Computed values

1. intermetallic Ti₄Ag₃ [I4/mmm]: PBEsol formation energy -0.08 eV/atom
2. intermetallic Ti₂Au₂AlIn [P4̄m2]: r2SCAN+rVV10 formation energy -0.44 eV/atom
3. TiCu4 [I4/m]: BLYP (remark: doubtful: it includes the strain energy of another functional's geometry) formation energy -0.06 eV/atom; vs lab value: TiCu4 (Pnma): formation enthalpy -27.65 kJ/mol, or -0.05731 eV/atom (calorimetry)
4. BaGa₂GeO₆ [R3], ordered, space group R3, 33% unlike pairs: WC (remark: doubtful: it includes the strain energy of another functional's geometry) formation energy -2.07 eV/atom
5. gallium aluminum arsenide (Ga₄AlAs₅) [I4̄]: LDA formation energy -0.35 eV/atom
6. cesium potassium zinc arsenide (CsKZn₂As₂) [P3̄m1]: PBEsol formation energy -0.43 eV/atom
7. intermetallic Mn₃Fe₉NiPt₂ [Cm]: r2SCAN (remark: doubtful) formation energy -0.01 eV/atom
8. Ca2BiI [P4/mmm]: PET-OMat-S (machine-learned potential) formation energy -1.11 eV/atom
9. vanadium tungsten oxide (VW₃O₈) [Pmmn]: PBEsol formation energy -2.14 eV/atom
10. intermetallic Ta₃Ni₅ [Cmmm]: LDA (remark: doubtful: it includes the strain energy of another functional's geometry) formation energy -0.21 eV/atom
11. intermetallic NiAgCu₆ [Pmm2]: PBEsol formation energy 0.08 eV/atom
12. Sc3ZrIn2C2 [P-3m1]: PBEsol formation energy -0.64 eV/atom
13. lutetium rhodium copper germanide (Lu₂RhCuGe₄) [Amm2]: PBEsol formation energy -0.60 eV/atom
14. intermetallic Mg₄GaPb [Fd3̄m]: PBEsol formation energy -0.08 eV/atom
15. strontium silver chloride (SrAgCl₆) [R3̄m]: LAK (remark: doubtful: it includes the strain energy of another functional's geometry) formation energy -1.19 eV/atom
16. Sc₅P₄Sb [R3̄m]: PBEsol formation energy -1.43 eV/atom
17. ScNi3B2 [P6/mmm]: vdW-DF2 formation energy -0.40 eV/atom
18. HT-TiPtGe [Pnma]: PBEsol formation energy -0.86 eV/atom
19. lutetium polonide [P6₃/mmc]: PET-MAD-S 1.6 (machine-learned potential) formation energy -0.78 eV/atom
20. intermetallic Zr₁₀NbW [P1̄]: optB88-vdW (remark: doubtful: it includes the strain energy of another functional's geometry) formation energy 0.05 eV/atom
21. W₂MoS₅Te [P3m1]: HSE06+D3(BJ) (remark: doubtful: it includes the strain energy of another functional's geometry) formation energy -0.82 eV/atom
22. intermetallic Nb₄Ni₃Ir₅ [Pm]: r2SCAN formation energy -0.37 eV/atom
23. Mn₂HgS₂Te [Imm2]: PBEsol (remark: not the ground state) formation energy -0.20 eV/atom
24. InBPSb [P2221]: r2SCAN formation energy 0.22 eV/atom